How well do first-principles methods describe RbPb2Br5 (I4/mcm)?

Band gap
- calculated, revPBE+D3: 3.05 eV
- calculated, LDA: 2.79 eV
- calculated, TASK, on the r2SCAN+rVV10 structure: 4.20 eV
- calculated, vdW-DF2: 2.83 eV
- calculated, LAK, on the r2SCAN+rVV10 structure: 3.61 eV
- calculated, DD-r2SCANH with spin-orbit coupling, on the r2SCAN+rVV10 structure: 3.97 eV
- calculated, r2SCAN+rVV10: 3.35 eV
- calculated, HSE06+D3: 3.79 eV
- calculated, G₀W₀@HSE06, on the r2SCAN+rVV10 structure: 4.92 eV
- calculated, PBEsol: 2.94 eV
- calculated, vdW-DF3-opt2: 2.89 eV
- calculated, HSE06: 3.82 eV
- calculated, PBE0: 4.57 eV
- calculated, r2SCAN: 3.41 eV
- experiment: 3.36 eV (optical gap, tetragonal (NH4)Pb2Br5 type, powder, 300 K, diffuse reflectance UV-Vis)

Volume
- calculated, HSE06: 34.52 Å³/atom
- calculated, revTPSS: 33.6 Å³/atom
- calculated, optB86b-vdW: 31.85 Å³/atom
- calculated, r2SCAN0: 33.21 Å³/atom
- calculated, AM05: 33.88 Å³/atom
- calculated, r2SCAN+D4: 32.77 Å³/atom
- calculated, LDA: 29.42 Å³/atom
- calculated, RPBE: 40.28 Å³/atom
- calculated, PBEsol: 31.74 Å³/atom
- calculated, PBE: 35.21 Å³/atom
- calculated, PBE0: 34.43 Å³/atom
- calculated, r2SCAN: 33.38 Å³/atom
- calculated, revPBE: 39.16 Å³/atom
- calculated, optB88-vdW: 32.32 Å³/atom
- experiment: 32.05 Å³/atom (diffraction)

Lattice constant a
- calculated, r2SCANh: 8.47 Å
- calculated, vdW-DF3-opt2: 8.42 Å
- calculated, PBE: 8.565 Å
- calculated, BLYP: 8.867 Å
- calculated, LAK: 8.655 Å
- calculated, revTPSS: 8.43 Å
- calculated, LDA: 8.212 Å
- calculated, r2SCAN+D4: 8.442 Å
- calculated, PBE0: 8.503 Å
- calculated, rVV10: 8.527 Å
- calculated, r2SCAN: 8.48 Å
- calculated, revPBE+D3: 8.447 Å
- calculated, MS2: 8.398 Å
- calculated, HSE06: 8.509 Å
- experiment: 8.43 Å (K3_4)
- experiment: 8.445 Å (tetragonal (NH4)Pb2Br5 type, 300 K, synchrotron X-ray powder diffraction)

Lattice constant c
- calculated, vdW-DF3-opt2: 14.25 Å
- calculated, RPBE: 16.33 Å
- calculated, optB86b-vdW: 14.36 Å
- calculated, rev-vdW-DF2: 14.39 Å
- calculated, r2SCAN: 14.85 Å
- calculated, rVV10: 14.32 Å
- calculated, LDA: 13.96 Å
- calculated, AM05: 15.29 Å
- calculated, B3LYP: 15.69 Å
- calculated, PBEsol: 14.61 Å
- calculated, HSE06: 15.26 Å
- calculated, r2SCANh: 14.84 Å
- calculated, revPBE+D3: 14.46 Å
- calculated, PBE: 15.34 Å
- experiment: 14.5 Å (K3_4)